Relaxed structures from a DFT study of Si on Al's site in AlSb (F-43m); Si relaxed off the site, like an interstitial beside a vacancy

They can include metastable forms, forms that only their symmetry keeps from distorting, and reference structures, such as a clean host or a free molecule. Many lattices were held, and may come from another functional.

A supercell with the defect (31 Al, 32 Sb and 1 Si atoms, charge -1), relaxed in r2SCAN:
64
Lattice="0 12.3673 0 -12.3673 0 0 0 0 12.3673" pbc="T T T"
Al -3.08 3.083 0.028
Al -9.285 9.285 0.032
Al -9.348 3.022 0.108
Sb -10.994 1.382 1.375
Sb -4.662 1.539 1.534
Sb -7.741 4.622 1.543
Sb -10.826 7.705 1.541
Sb -4.658 7.717 1.519
Sb -1.525 4.618 1.575
Sb -7.754 10.845 1.573
Sb -1.537 10.832 1.554
Al -9.352 0.11 3.015
Al -12.26 3.023 3.02
Al -3.084 0.036 3.084
Al -6.186 3.1 3.1
Al -9.262 6.18 3.101
Al -3.098 6.187 3.069
Al -12.335 9.283 3.085
Al -6.185 9.277 3.073
Sb -7.746 1.543 4.619
Sb -1.525 1.578 4.616
Sb -10.819 4.623 4.623
Sb -4.631 4.65 4.641
Sb -7.728 7.749 4.643
Sb -1.543 7.73 4.615
Sb -10.796 10.847 4.615
Sb -4.631 10.823 4.615
Al -9.266 3.099 6.179
Al -3.096 3.081 6.179
Al -6.191 6.187 6.186
Al -0.003 6.16 6.162
Al -9.295 9.281 6.184
Al -3.091 9.273 6.166
Al -6.207 12.362 6.159
Al -0.018 12.355 6.153
Sb -10.831 1.539 7.704
Sb -4.663 1.532 7.704
Sb -7.733 4.645 7.746
Sb -1.542 4.614 7.735
Sb -10.847 7.716 7.708
Sb -4.638 7.73 7.73
Sb -7.751 10.827 7.739
Sb -1.553 10.818 7.712
Al -9.287 0.034 9.286
Al -3.094 0.006 9.271
Al -12.337 3.081 9.288
Al -6.19 3.076 9.274
Al -9.3 6.188 9.276
Al -3.091 6.167 9.274
Al -6.2 9.275 9.276
Al -0.002 9.285 9.283
Sb -1.539 1.538 10.829
Sb -7.753 1.573 10.845
Sb -10.796 4.618 10.847
Sb -4.633 4.614 10.821
Sb -7.752 7.736 10.825
Sb -1.548 7.712 10.817
Sb -10.82 10.833 10.833
Sb -4.654 10.82 10.814
Si -0.973 11.388 11.4
Al -6.203 6.162 12.361
Al -0.015 6.155 12.356
Al -3.082 9.287 12.363
Al -6.215 12.352 12.352

A supercell with the defect (107 Al, 108 Sb and 1 Si atoms, charge -1), relaxed in r2SCAN:
216
Lattice="0 18.5509 0 -18.5509 0 0 0 0 18.5509" pbc="T T T"
Al -12.387 0.01 0.008
Al -9.283 3.099 0.014
Al -3.071 3.088 0.037
Al -12.376 6.184 0.025
Al 0 6.162 0.001
Al -15.462 9.275 0.015
Al -12.38 12.386 0.008
Al -15.465 15.483 0.042
Al -15.523 3.033 0.125
Sb -17.166 1.388 1.387
Sb -4.655 1.545 1.54
Sb -4.631 7.711 1.541
Sb -7.736 10.808 1.535
Sb -1.545 10.803 1.541
Sb -17.01 13.895 1.538
Sb -4.643 13.9 1.516
Sb -7.73 17.005 1.546
Sb -1.528 17.026 1.546
Sb -10.834 1.557 1.558
Sb -13.917 4.64 1.563
Sb -7.733 4.645 1.56
Sb -1.512 4.621 1.579
Sb -17.002 7.713 1.551
Sb -10.825 7.739 1.559
Sb -13.916 10.832 1.558
Sb -10.828 13.932 1.551
Sb -13.934 17.047 1.58
Al -15.519 0.131 3.031
Al -18.429 3.031 3.027
Al -9.276 0.009 3.087
Al -3.069 0.041 3.08
Al -12.366 3.114 3.112
Al -6.18 3.1 3.099
Al -15.446 6.187 3.113
Al -9.271 6.201 3.104
Al -3.073 6.174 3.09
Al -18.546 9.264 3.091
Al -12.364 9.293 3.103
Al -6.175 9.273 3.079
Al -15.458 12.379 3.103
Al -9.272 12.374 3.078
Al -3.089 12.373 3.068
Al -18.511 15.482 3.078
Al -12.375 15.491 3.092
Al -6.167 15.453 3.07
Sb -7.728 1.549 4.639
Sb -13.913 1.563 4.642
Sb -1.514 1.583 4.614
Sb -16.993 4.631 4.639
Sb -4.633 4.649 4.644
Sb -7.723 7.749 4.645
Sb -1.536 7.72 4.645
Sb -17.002 10.818 4.637
Sb -10.817 10.844 4.643
Sb -4.624 10.818 4.621
Sb -13.912 13.936 4.641
Sb -7.72 13.916 4.621
Sb -1.531 13.924 4.607
Sb -16.974 17.044 4.612
Sb -10.819 17.022 4.644
Sb -4.613 17.007 4.607
Sb -10.81 4.654 4.654
Sb -13.903 7.745 4.653
Al -12.368 0.025 6.182
Al -0.001 0.002 6.156
Al -15.443 3.107 6.192
Al -9.264 3.103 6.192
Al -3.077 3.091 6.17
Al -18.536 6.168 6.179
Al -12.36 6.197 6.2
Al -6.178 6.197 6.188
Al -15.454 9.285 6.194
Al -9.273 9.294 6.19
Al -3.084 9.274 6.175
Al -18.546 12.376 6.168
Al -12.367 12.389 6.187
Al -6.176 12.365 6.164
Al -15.459 15.493 6.174
Al -9.271 15.46 6.169
Al -3.08 15.457 6.162
Al -6.17 18.543 6.162
Sb -17.002 1.543 7.714
Sb -4.63 1.54 7.71
Sb -10.819 1.562 7.736
Sb -1.544 4.636 7.729
Sb -7.72 4.651 7.739
Sb -16.993 7.717 7.727
Sb -10.814 7.747 7.743
Sb -4.633 7.743 7.736
Sb -13.908 10.839 7.737
Sb -7.725 10.839 7.733
Sb -1.533 10.816 7.716
Sb -16.995 13.921 7.712
Sb -10.819 13.933 7.734
Sb -4.628 13.907 7.709
Sb -13.907 17.025 7.732
Sb -7.723 17.001 7.713
Sb -1.538 17.001 7.711
Sb -13.9 4.646 7.751
Al -15.461 0.01 9.276
Al -12.361 3.097 9.296
Al -6.178 3.08 9.265
Al 0 3.079 9.265
Al -15.453 6.185 9.291
Al -9.274 6.191 9.287
Al -3.093 6.177 9.272
Al -18.545 9.26 9.265
Al -12.369 9.288 9.287
Al -6.188 9.281 9.279
Al -15.46 12.381 9.277
Al -9.28 12.377 9.278
Al -3.088 12.357 9.26
Al -6.183 15.448 9.258
Al -12.371 15.475 9.279
Al 0.001 15.453 9.261
Al -9.281 18.544 9.262
Al -3.093 18.538 9.258
Sb -13.916 1.55 10.836
Sb -7.742 1.54 10.803
Sb -1.551 1.533 10.808
Sb -17.005 4.622 10.818
Sb -10.817 4.646 10.841
Sb -4.633 4.622 10.816
Sb -13.909 7.736 10.838
Sb -7.729 7.734 10.835
Sb -1.54 7.712 10.818
Sb -16.999 10.806 10.807
Sb -10.825 10.835 10.834
Sb -4.635 10.82 10.821
Sb -13.916 13.929 10.827
Sb -7.73 13.916 10.823
Sb -1.544 13.899 10.805
Sb -17.001 16.995 10.81
Sb -10.831 17.017 10.832
Sb -4.644 16.993 10.804
Al -18.548 12.347 12.348
Al -3.091 15.45 12.349
Al -6.196 18.545 12.346
Al -12.383 0 12.39
Al -15.461 3.094 12.381
Al -9.278 3.079 12.372
Al -3.096 3.071 12.368
Al -12.37 6.186 12.387
Al -6.185 6.165 12.364
Al -0.001 6.16 12.372
Al -15.462 9.276 12.38
Al -9.282 9.279 12.375
Al -3.092 9.259 12.359
Al -12.379 12.377 12.377
Al -6.182 12.368 12.368
Al -15.471 15.456 12.38
Al -9.286 15.46 12.367
Al -0.011 18.53 12.351
Sb -17.016 1.532 13.9
Sb -4.655 1.524 13.893
Sb -10.836 1.552 13.931
Sb -13.919 4.641 13.933
Sb -7.73 4.623 13.918
Sb -1.541 4.605 13.924
Sb -17.004 7.709 13.915
Sb -10.825 7.736 13.931
Sb -4.636 7.708 13.907
Sb -13.92 10.828 13.929
Sb -7.73 10.82 13.916
Sb -1.546 10.805 13.9
Sb -17.024 13.894 13.896
Sb -10.835 13.923 13.926
Sb -4.636 13.911 13.912
Sb -13.94 17.01 13.94
Sb -7.743 17.008 13.906
Sb -1.553 16.992 13.898
Al -15.474 0.033 15.488
Al -9.28 0.005 15.465
Al -3.082 -0.001 15.463
Al -18.519 3.077 15.482
Al -12.383 3.093 15.488
Al -6.176 3.074 15.453
Al -15.466 6.177 15.487
Al -9.279 6.172 15.461
Al -3.088 6.163 15.458
Al -12.376 9.28 15.475
Al -6.186 9.257 15.452
Al -0.001 9.261 15.452
Al -15.473 12.379 15.46
Al -9.287 12.364 15.459
Al -3.09 12.35 15.452
Al -12.379 15.471 15.477
Al -6.197 15.457 15.451
Al 0.001 15.463 15.467
Sb -1.54 1.542 17.022
Sb -13.94 1.577 17.044
Sb -7.74 1.557 17.012
Sb -16.978 4.615 17.041
Sb -10.83 4.647 17.022
Sb -4.623 4.61 17.008
Sb -13.915 7.731 17.024
Sb -7.728 7.712 17.005
Sb -1.541 7.711 17
Sb -17.002 10.805 16.999
Sb -10.833 10.829 17.019
Sb -4.641 10.802 16.995
Sb -13.937 13.933 17.019
Sb -7.736 13.903 16.999
Sb -1.548 13.892 16.997
Sb -17.011 17.01 17.024
Sb -10.828 17.019 17.018
Sb -4.654 17 16.992
Si -0.977 17.575 17.577
Al -6.176 6.164 18.548
Al -9.281 9.265 18.546
Al -3.09 9.259 18.541
Al -0.007 12.347 18.536
Al -6.189 12.352 18.542
Al -9.275 15.462 18.546
Al -3.072 15.477 18.541
Al -6.193 18.544 18.537

A supercell with the defect (31 Al, 32 Sb and 1 Si atoms, charge -1), relaxed in HSE06 with r2SCAN's correction to the forces for the k-mesh:
64
Lattice="0 12.3073 0 -12.3073 0 0 0 0 12.3073" pbc="T T T"
Al -3.059 3.072 0.033
Al -6.167 6.138 0
Al -9.231 9.245 0.035
Al -3.071 9.236 0.014
Al -9.298 3.006 0.114
Sb -10.934 1.372 1.378
Sb -4.632 1.537 1.534
Sb -7.701 4.607 1.539
Sb -10.768 7.675 1.538
Sb -4.632 7.676 1.531
Sb -1.526 10.783 1.542
Sb -1.509 4.596 1.571
Sb -7.708 10.796 1.572
Al -9.297 0.112 3.01
Al -12.192 3.01 3.011
Al -3.061 0.038 3.073
Al -6.153 3.09 3.087
Al -9.215 6.155 3.09
Al -3.071 6.156 3.065
Al -12.272 9.245 3.072
Al -6.15 9.236 3.068
Sb -7.701 1.543 4.607
Sb -1.509 1.571 4.6
Sb -10.764 4.608 4.608
Sb -4.601 4.625 4.623
Sb -7.684 7.71 4.627
Sb -1.531 7.701 4.602
Sb -10.738 10.796 4.598
Sb -4.603 10.777 4.602
Al -6.169 0.002 6.137
Al -12.304 6.14 6.14
Al -3.067 9.239 6.146
Al -0.007 12.3 6.131
Al -9.217 3.091 6.155
Al -3.073 3.067 6.156
Al -6.151 6.157 6.159
Al -9.244 9.236 6.159
Sb -10.77 1.538 7.677
Sb -4.635 1.53 7.677
Sb -7.688 4.625 7.712
Sb -1.529 4.599 7.703
Sb -10.785 7.681 7.682
Sb -4.606 7.695 7.694
Sb -7.706 10.776 7.704
Sb -1.536 10.776 7.689
Al -9.232 0.037 9.246
Al -3.076 0.011 9.234
Al -12.273 3.07 9.248
Al -6.152 3.068 9.238
Al -3.064 6.149 9.237
Al -9.246 6.157 9.238
Al -12.297 9.246 9.242
Al -6.159 9.234 9.233
Sb -1.528 1.534 10.78
Sb -7.707 1.568 10.8
Sb -10.739 4.594 10.8
Sb -4.601 4.602 10.775
Sb -7.705 7.701 10.775
Sb -1.532 7.692 10.775
Sb -10.762 10.787 10.788
Sb -4.621 10.766 10.771
Si -0.96 11.342 11.345
Al -0.007 6.131 12.3
Al -6.174 12.295 12.299

A supercell with the defect (31 Al, 32 Sb and 1 Si atoms, charge -1), relaxed in PBEsol with r2SCAN's correction to the forces for the k-mesh:
64
Lattice="0 12.3379 0 -12.3379 0 0 0 0 12.3379" pbc="T T T"
Al -3.066 3.079 0.039
Al -9.254 9.267 0.044
Al -3.064 9.276 0.033
Al -9.341 2.998 0.128
Sb -11.017 1.318 1.322
Sb -4.649 1.536 1.535
Sb -7.726 4.607 1.544
Sb -10.796 7.685 1.542
Sb -4.642 7.695 1.526
Sb -1.494 10.838 1.548
Sb -1.508 4.608 1.581
Sb -7.728 10.826 1.584
Al -9.342 0.122 2.995
Al -12.209 2.998 2.997
Al -3.067 0.04 3.079
Al -6.165 3.096 3.098
Al -9.236 6.166 3.101
Al -3.077 6.176 3.073
Al -12.293 9.267 3.084
Al -6.159 9.259 3.076
Sb -7.734 1.542 4.604
Sb -1.51 1.582 4.606
Sb -10.794 4.607 4.612
Sb -4.607 4.639 4.635
Sb -7.701 7.732 4.637
Sb -1.534 7.728 4.615
Sb -10.755 10.826 4.61
Sb -4.607 10.803 4.614
Al -0.001 6.147 6.149
Al -6.195 12.335 6.142
Al -0.014 12.325 6.14
Al -9.24 3.096 6.173
Al -3.078 3.076 6.173
Al -6.164 6.174 6.173
Al -9.262 9.259 6.178
Al -3.071 9.265 6.173
Sb -10.803 1.536 7.69
Sb -4.652 1.532 7.686
Sb -7.703 4.639 7.731
Sb -1.533 4.612 7.729
Sb -10.812 7.695 7.696
Sb -4.619 7.715 7.719
Sb -7.724 10.803 7.731
Sb -1.535 10.806 7.725
Al -9.259 0.04 9.27
Al -3.078 0.034 9.26
Al -12.298 3.079 9.272
Al -6.165 3.076 9.26
Al -9.265 6.176 9.261
Al -3.07 6.171 9.268
Al -12.304 9.276 9.274
Al -6.164 9.265 9.266
Sb -1.512 1.539 10.826
Sb -7.732 1.582 10.828
Sb -10.758 4.608 10.83
Sb -4.609 4.612 10.805
Sb -7.723 7.728 10.804
Sb -1.534 7.728 10.805
Sb -10.79 10.838 10.845
Sb -4.614 10.806 10.804
Si -1.006 11.329 11.332
Al -6.189 6.147 12.337
Al -0.012 6.146 12.325
Al -6.197 12.325 12.324
